* cubic AsCu3 (Pm-3m): MACE-MPA-0 (machine-learned potential) cell volume per atom 13 Å3/atom; vs experiment: AsCu3 (P-3c1): volume = 13.48 Å³/atom (diffraction)
* tausonite (STO): GW (G₀W₀@PBE) theoretical minimum direct band gap 3.664 eV; vs experiment: smallest direct gap = 3.75 eV (perovskite, ellipsometry)